DFT results

ordered Mg0.5Cd0.25Zn0.25S (Cm) / HSE06 / volume: 22.7 Å³/atom
Rb2TeO2F4 (I4/m) / SevenNet-0 (machine-learned potential) / volume: 21.0 Å³/atom
Ti2TaMo3 (Cmmm) / HSE06 / volume: 15.9 Å³/atom
Ti4Mo (R-3m) / PBEsol / volume: 16.2 Å³/atom
magnetite (Fe3O4) (Fd-3m), +1.5% uniaxial strain along [001] / r2SCAN+rVV10 / volume: 10.7 Å³/atom; vs measured: unstrained Fe3O4 (Fd-3m): volume 10.54 Å³/atom (12 K, diffraction)
AuGaO2 (R-3m) / PBEsol / volume: 12.0 Å³/atom
BaPdSiGe2 (Fmm2) / r2SCAN / volume: 21.1 Å³/atom
ordered In0.25Ga0.75Sb0.5As0.5 (Amm2) / SevenNet-0 (machine-learned potential) / volume: 28.3 Å³/atom
AgBC4P3N (R3m) / PBEsol / volume: 24.2 Å³/atom
ScSeF (P4/nmm) / PET-MAD-S 1.6 (machine-learned potential) / volume: 15.2 Å³/atom
GaAl6P2As5 (R3m) / WC / volume: 22.4 Å³/atom
AuSn2 (R-3m) / PBEsol / volume: 24.7 Å³/atom; vs measured: AuSn2 (Pbca): volume 23.72 Å³/atom (diffraction)